DFT results

La$_3$FeSb (space group P4mm) by PBEsol -> a-axis lattice constant 5.179 Å, cell parameter along the c axis 5.105 Å, crystal density 7.206 g/cc
Ti4W (space group I4/m) by TASK -> density of states within about 0.2 eV of the Fermi energy 1.397 states/eV per atom
AgBi3S6 (space group P-1), +1.6% uniaxial strain along [010] by r2SCAN -> maximum first-shell S–neighbour separation r$_{max}$ 3.058 Å, mean ε$_{trans}$ -0.737 %
SrIrCoB$_2$ (space group I-4m2) by HSE12s -> elastic stiffness constant C$_{44}$ 33.61 GPa, Voigt-Reuss-Hill Poisson ratio ν$_{VRH}$ 0.215, polycrystalline P-wave velocity 5.057 km/s, transverse wave speed c$_T$ in a polycrystalline solid 3.046 km/s, Debye temperature (elastic) 405.2 K
SrPbAlNbO$_6$ (space group F-43m) by HSE06+BSE -> binding energy E$_b$ of the lowest-energy direct exciton 0.587 eV, n at 589 nm including e–h interaction 2.487
A15 V3Ga (space group Pm-3n) by LDA (remark: doubtful: it includes the strain energy of another functional's geometry) -> formation energy -0.2 eV atom⁻¹
WMoPtAl (space group F-43m) by HISS -> elastic stiffness constant C$_{44}$ 134.6 GPa, Voigt-Reuss-Hill Poisson ratio ν$_{VRH}$ 0.348, polycrystalline P-wave velocity 5.177 km/s, transverse wave speed c$_T$ in a polycrystalline solid 2.500 km/s, Debye temperature (elastic) 339.4 K
ZnS (space group R3m), (0001) biaxial strain, ε = +4.5% by DD-r2SCANH -> calculated direct band gap 3.379 eV; vs observed: unstrained ZnS (F-43m): band gap = 3.7 eV (295 K, optical transmission)
NaCa2SbO (space group P4/mmm) by PBEsol (remark: doubtful) -> mean high-frequency relative permittivity 10.66, direction-averaged n(0) 3.266
ordered GaSe$_{0.5}$S$_{0.5}$ (space group P3m1) by vdW-DF2 -> mean atomic volume 26 Å³ per atom
La5YAu4Ag2 (space group I4mm) by AM05 (remark: doubtful: it includes the strain energy of another functional's geometry) -> formation energy -0.5 eV atom⁻¹
ordered Mg$_{0.25}$Hg$_{0.75}$S$_{0.5}$Se$_{0.5}$ (space group Fmm2) by r2SCAN -> crystal density 6.558 g/cc, mean nearest-neighbor separation 2.534 Å, a-axis lattice constant 8.458 Å, b 8.483 Å, cell parameter along the c axis 11.97 Å, average Hg-site bond length (4 nearest neighbors) 2.622 Å
Pt5Ga (space group Cmmm) by PET-OMAD-S (machine-learned potential) -> G$_{Hill}$ 56.90 GPa, modulus of elasticity (Hill average) 158.2 GPa, Voigt-Reuss-Hill Poisson ratio ν$_{VRH}$ 0.391, polycrystalline P-wave velocity 4.027 km/s, transverse wave speed c$_T$ in a polycrystalline solid 1.706 km/s, Debye temperature (elastic) 233.9 K
Mg$_2$ZrIn (space group P4/mmm) by r2SCAN -> density of states within about 0.2 eV of the Fermi energy 0.517 states/eV per atom
AuAlSe$_2$ (space group Pccm) by r2SCAN+D3(BJ) -> hole effective mass (harmonic mean over directions) 0.335 mₑ, ω$_{max}$(Γ) of the simulation cell 441.2 cm⁻¹
4H-SnS2 (space group P63mc) by r2SCAN+D3(BJ) -> Tr(κ$_L$)/3 at 300 K 10.91 W/(m·K), in-plane (⊥ c) lattice thermal conductivity at 300 K 15.36 W/(m·K), c-axis lattice thermal conductivity at 300 K 2.017 W/(m·K), average κ$_L$ at 300 K (isotopically pure) 11.16 W/(m·K); vs observed: SnS2 (P-3m1): thermal conductivity = 3.45 W/(m K) (nanostructure, 16 nm, in the basal plane, 295 K, microfabricated thermoelectric measurement platform)
SrCO3 (space group Ama2) by SevenNet-l3i5 (machine-learned potential) (remark: without LO-TO splitting) -> top zone-centre optical mode 1492 cm⁻¹; vs observed: SrCO3 (Pnma): highest zone-centre phonon = 1546 cm⁻¹ (298 K, Raman spectroscopy)
SiSSe (space group C2/m), (001) plane strained biaxially by -4.5%, remaining dimensions unchanged by r2SCAN+D3(BJ) (remark: without LO-TO splitting) -> top zone-centre optical mode 600 cm⁻¹
ordered In$_{0.4}$Ga$_{0.6}$P$_{0.8}$Sb$_{0.2}$ (space group R3m) by PBEsol -> formation energy -0.2 eV atom⁻¹
HgZn$_2$SeTe$_2$ (space group Imm2) by HSE06 -> a-axis lattice constant 4.330 Å, b 4.355 Å, cell parameter along the c axis 18.47 Å, crystal density 6.346 g/cc, mean nearest-neighbor separation 2.617 Å, average distance from Hg to its 4 nearest neighbors 2.745 Å
Ca2Mg4Pd3Pt (space group Amm2) by r2SCAN+SOC (remark: doubtful: it includes the strain energy of another functional's geometry) -> CaMg$_2$Pt$_2$–CaMg$_2$Pd$_2$ mixing energy (I4/mmm endmembers as reference) -0.625 meV/atom
Ba$_2$ScFeO$_6$ (space group Fm-3m) by AM05 (remark: not the ground state) -> frequency of the lowest Γ-point optical mode (negative values denote imaginary frequencies) 125.9 cm⁻¹
CrB$_3$ (space group R-3m) by PET-OMAD-S (machine-learned potential) -> mean atomic volume 8 Å³ per atom
AgI (space group Cmme) by PET-OMAD-S+D3(BJ) (machine-learned potential) (remark: doubtful: it relaxed to a cell whose proportions differ from the given one's by over 8%) -> frequency of the lowest Γ-point optical mode (negative values denote imaginary frequencies) -41.23 cm⁻¹